First-principles data

Y2TlAg [Fm-3m]
functional: DFT (PBEsol)
volumetric mass density: 8.246 g/cm³
mean NN distance: 3.176 angstrom
lattice constant a: 7.335 angstrom
mean interatomic distance between thallium and its 8 nearest neighbouring atoms: 3.176 angstrom
mean interatomic distance between silver and its 8 nearest neighbouring atoms: 3.176 angstrom

monoclinic tungsten diarsenide (WAs$_{2}$) [C2/m]
functional: DFT (PBEsol)
volumetric mass density: 11.04 g/cm³
mean NN distance: 2.540 angstrom
lattice constant a: 9.073 angstrom
unit cell dimension b: 3.303 angstrom
unit-cell parameter c: 7.673 angstrom
∠(a, c) of the conventional cell: 119.2 °
experiment: a = 9.079, b = 3.318, c = 7.692 Å (on the paper's own axes)

rhombohedral lanthanum oxide fluoride
functional: DFT (PBEsol)
volumetric mass density: 6.204 g/cm³
mean NN distance: 2.439 angstrom
lattice constant a: 4.011 angstrom
unit-cell parameter c: 20.05 angstrom
⟨d⟩ from the La site to its 8 NNs: 2.480 angstrom
experiment: a = 4.051, c = 20.038 Å (γ); LaOF (phase not stated): density = 6.02 g/cm³

mixed-valence perovskite AuCsBr₃
functional: DFT (PBEsol)
volumetric mass density: 5.749 g/cm³
mean NN distance: 2.744 angstrom
lattice constant a: 7.643 angstrom
unit-cell parameter c: 11.27 angstrom
experiment: a = 7.787 Å (tetragonal distorted perovskite, single crystal, 298 K, single-crystal X-ray diffraction)

cubic aluminium antimonide (AlSb) [F$\bar{4}$3m], +1.5% [001] uniaxial strain
functional: DFT (PBEsol)
volumetric mass density: 4.214 g/cm³
mean NN distance: 2.670 angstrom
shortest Al–X distance (X in the first shell): 2.670 angstrom
maximum distance from Al to its first-shell neighbors: 2.670 angstrom
avg. transverse strain ε$_{T}$: -0.486 %
experiment: unstrained AlSb (cubic, F-43m): density = 4.26 g/cm³ (298 K)

fcc platinum
functional: DFT (PBEsol)
volumetric mass density: 21.64 g/cm³
mean NN distance: 2.767 angstrom
lattice constant a: 3.913 angstrom
⟨d⟩ from the Pt site to its 12 NNs: 2.767 angstrom
experiment: density = 21.4 g/cm³ (fcc, 293 K), a = 3.92 Å (fcc)

MoAg [P4/nmm]
functional: DFT (PBEsol)
volumetric mass density: 10.47 g/cm³
mean NN distance: 2.668 angstrom
lattice constant a: 3.254 angstrom
unit-cell parameter c: 6.106 angstrom
⟨d⟩ from the Mo site to its 14 NNs: 2.929 angstrom

CdMgS2 [R3m]
functional: DFT (PBEsol)
volumetric mass density: 3.545 g/cm³
mean NN distance: 2.461 angstrom
lattice constant a: 4.059 angstrom
unit-cell parameter c: 19.79 angstrom
⟨d⟩ from the Mg site to its 4 NNs: 2.452 angstrom

tetragonal TiMo$_{2}$ [I4/mmm]
functional: DFT (PBEsol)
volumetric mass density: 8.659 g/cm³
mean NN distance: 2.678 angstrom
lattice constant a: 3.112 angstrom
unit-cell parameter c: 9.494 angstrom
⟨d⟩ from the Mo site to its 8 NNs: 2.695 angstrom

tetragonal Ir$_{3}$Ag [P4/mmm]
functional: DFT (PBEsol)
volumetric mass density: 19.36 g/cm³
mean NN distance: 2.683 angstrom
lattice constant a: 2.726 angstrom
unit-cell parameter c: 7.902 angstrom
⟨d⟩ from the Ir site to its 12 NNs: 2.729 angstrom

zinc-blende ZnS [F$\bar{4}$3m], (001) biaxial strain, ε = -1.5%
functional: DFT (PBEsol)
volumetric mass density: 4.258 g/cm³
mean NN distance: 2.311 angstrom
shortest S–X distance (X in the first shell): 2.311 angstrom
maximum distance from S to its first-shell neighbors: 2.311 angstrom
lattice strain Δd/d$_{0}$ of the (001) planes: 1.803 %
experiment: unstrained ZnS (sphalerite, F-43m): density = 4.1 g/cm³

cubic palladium (Pd) [Fm$\bar{3}$m], -1.2% [001] uniaxial strain
functional: DFT (PBEsol)
volumetric mass density: 12.17 g/cm³
mean NN distance: 2.730 angstrom
shortest Pd–X distance (X in the first shell): 2.730 angstrom
maximum distance from Pd to its first-shell neighbors: 2.754 angstrom
avg. transverse strain ε$_{T}$: 0.525 %
experiment: unstrained Pd (Fm-3m): density = 12 g/cm³ (near STP)

rhombohedral GaAlN$_{2}$ [R$\bar{3}$m]
functional: DFT (PBEsol)
volumetric mass density: 5.849 g/cm³
mean NN distance: 2.055 angstrom
lattice constant a: 2.925 angstrom
unit-cell parameter c: 14.33 angstrom
⟨d⟩ from the Ga site to its 6 NNs: 2.098 angstrom

orthorhombic WTaCSi [Pmm2]
functional: DFT (r2SCAN)
volumetric mass density: 12.40 g/cm³
mean NN distance: 2.309 angstrom
lattice constant a: 2.860 angstrom
unit cell dimension b: 2.894 angstrom
unit-cell parameter c: 6.551 angstrom
⟨d⟩ from the Ta site to its 2 NNs: 2.231 angstrom

tetragonal InAl$_{2}$As$_{3}$ [I$\bar{4}$m2]
functional: DFT (PBEsol)
volumetric mass density: 4.440 g/cm³
mean NN distance: 2.493 angstrom
lattice constant a: 4.112 angstrom
unit-cell parameter c: 17.41 angstrom
⟨d⟩ from the In site to its 4 NNs: 2.605 angstrom

monoclinic YIn$_{2}$Cu$_{3}$O$_{6}$ [C2/m]
functional: DFT (PBEsol)
volumetric mass density: 5.905 g/cm³
mean NN distance: 1.917 angstrom
lattice constant a: 5.852 angstrom
unit cell dimension b: 10.13 angstrom
unit-cell parameter c: 6.064 angstrom
∠(a, c) of the conventional cell: 108.8 °

tetragonal AlAg [P4/mmm]
functional: DFT (PBEsol)
volumetric mass density: 6.917 g/cm³
mean NN distance: 2.826 angstrom
mean interatomic distance between aluminum and its 12 nearest neighbouring atoms: 2.840 angstrom
mean interatomic distance between silver and its 12 nearest neighbouring atoms: 2.840 angstrom

purple plague (AuAl2) [Fm-3m], +1.6% biaxial strain in the (110) plane
functional: DFT (PBEsol)
volumetric mass density: 7.589 g/cm³
mean NN distance: 2.605 angstrom
shortest Au–X distance (X in the first shell): 2.605 angstrom
maximum distance from Au to its first-shell neighbors: 2.621 angstrom
lattice strain Δd/d$_{0}$ of the (110) planes: -1.655 %
experiment: unstrained AuAl2 (C1, Fm-3m): density = 7.5 g/cm³

rhombohedral SrCAs$_{2}$ [R$\bar{3}$m]
functional: DFT (r2SCAN)
volumetric mass density: 3.041 g/cm³
mean NN distance: 2.118 angstrom
lattice constant a: 5.050 angstrom
unit-cell parameter c: 18.50 angstrom
first-shell ⟨d⟩ at the As site: 1.755 angstrom

Li2PtSb [F-43m]
functional: DFT (PBEsol)
volumetric mass density: 8.886 g/cm³
mean NN distance: 2.718 angstrom
lattice constant a: 6.276 angstrom
⟨d⟩ from the Sb site to its 8 NNs: 2.718 angstrom

rhombohedral Al$_{2}$AsP [R$\bar{3}$m]
functional: DFT (PBEsol)
volumetric mass density: 3.897 g/cm³
mean NN distance: 2.548 angstrom
lattice constant a: 3.606 angstrom
unit-cell parameter c: 18.14 angstrom
⟨d⟩ from the As site to its 6 NNs: 2.626 angstrom

monoclinic CdHg$_{3}$S$_{4}$ [Cm]
functional: DFT (PBEsol)
volumetric mass density: 6.897 g/cm³
mean NN distance: 2.539 angstrom
lattice constant a: 15.34 angstrom
unit cell dimension b: 4.160 angstrom
unit-cell parameter c: 7.193 angstrom
∠(a, c) of the conventional cell: 117.9 °

full-Heusler LiPd$_{2}$Ge
functional: DFT (PBEsol)
volumetric mass density: 9.045 g/cm³
mean NN distance: 2.593 angstrom
lattice constant a: 5.988 angstrom
⟨d⟩ from the Pd site to its 8 NNs: 2.593 angstrom
experiment: a = 6.01 Å (Heusler (L2_1A type), X-ray diffraction)

bct indium metal
functional: DFT (PBEsol)
volumetric mass density: 7.465 g/cm³
mean NN distance: 3.252 angstrom
experiment: density = 7.31 g/cm³ (A6, 298 K)